| Crystal | Symmetry | Case | Theory | Volume per atom [Å³/atom] | lab value |
|---|---|---|---|---|---|
| AcThS3 | #62 | - | r²SCAN+rVV10 | 25.0 | - |
| Rb2FeF6 | I4/mmm | - | r²SCAN | 16.7 | - |
| MgCrV2O6 | #146 | - | r²SCAN | 9.8 | - |
| MgF2 | I41/amd | - | HSE06 | 12.1 | MgF2 (P42/mnm): volume = 10.88 Å³/atom (diffraction) |
| POI3 | #62 | - | r²SCAN+D4 | 35.0 | - |
| PbGe2I6 | #166 | - | r²SCAN+rVV10 | 37.6 | - |
| TiIrP | #62 | spin polarisation off | r²SCAN | 13.8 | - |
| AgInF4 | I41/amd | - | r²SCAN | 13.1 | - |
| TbZnSn | #186 | - | r²SCAN | 23.3 | - |
| Ti3Mo3Si2B | #189 | - | r²SCAN | 14.1 | - |
| CaRu4P4 | #65 | - | r²SCAN+rVV10 | 16.7 | - |
| CsKTl2Cl4 | #139 | - | r²SCAN | 30.0 | - |
| KRh2Te2 | #139 | - | r²SCAN | 25.2 | - |
| Sb2(HPO3)3 | #2 | - | r²SCAN+rVV10 | 13.6 | volume = 13.85 Å³/atom (diffraction) |
| RhSn4 | #152 | - | r²SCAN | 23.3 | - |
| covellite CuS | #194 | - | PBE | 17.2 | volume = 17.01 Å³/atom (diffraction) |